DFT results

compound	space group	case	functional	remark	result	observed
zinc-blende ZnO	-	-2% uniaxial strain parallel to [001]	GGA-PBEsol	-	bulk modulus 148 GPa	unstrained ZnO (wurtzite, P63mc): bulk modulus = 142.4 GPa
beta-cristobalite SiO₂	I4̄2d	-	GGA-PBEsol	without LO-TO splitting	highest zone-center phonon frequency 1104 cm-1	SiO2 (rutile (stishovite), P42/mnm): highest zone-centre phonon = 967 cm⁻¹ (Raman scattering)
ordered Al₀.₅In₀.₅	P4/mmm	-	rSCAN	-	density of states within about 0.4 eV of the Fermi level 0.413 states/eV per atom	-
Rh₃Ag	Pm3̄m	-	GGA-PBE	doubtful	net magnetic moment 0.17 μB/atom	-
MoNbN	P3m1	-	GGA-PBE	-	density of states within about 0.2 eV of the Fermi level 0.626 states/eV per atom; mean Fermi velocity 5.402 10⁵ m/s	-
Zr2Ni	I4/mcm	-1.2% uniaxial strain along [100]	EAM (force field)	-	volume 17.8 Å³/atom	unstrained Zr2Ni (I4/mcm): volume = 18.32 Å³/atom (diffraction)
ferroelectric TaLiO₃	-	-	HSE06@PBE	-	calculated smallest direct gap 5.678 eV	smallest direct gap = 4.9 eV (298 K)
alpha-GeTe	R3m	biaxial ε∥ = +1.5%, (0001) plane	r²SCAN	-	energy relative to the unstrained cell 3.427 meV/atom; mean in-plane stress, positive in tension 1.367 GPa	-